crystal, space group, functional, mean atomic volume [Å3/atom], observed
MnP-type PdGe, -, DFT-PBEsol, 15.8, volume = 15.75 Å³/atom (diffraction)
cubic Sn₄SeS₃, Pm3̄m, SevenNet-0 (machine-learned potential), 25.7, -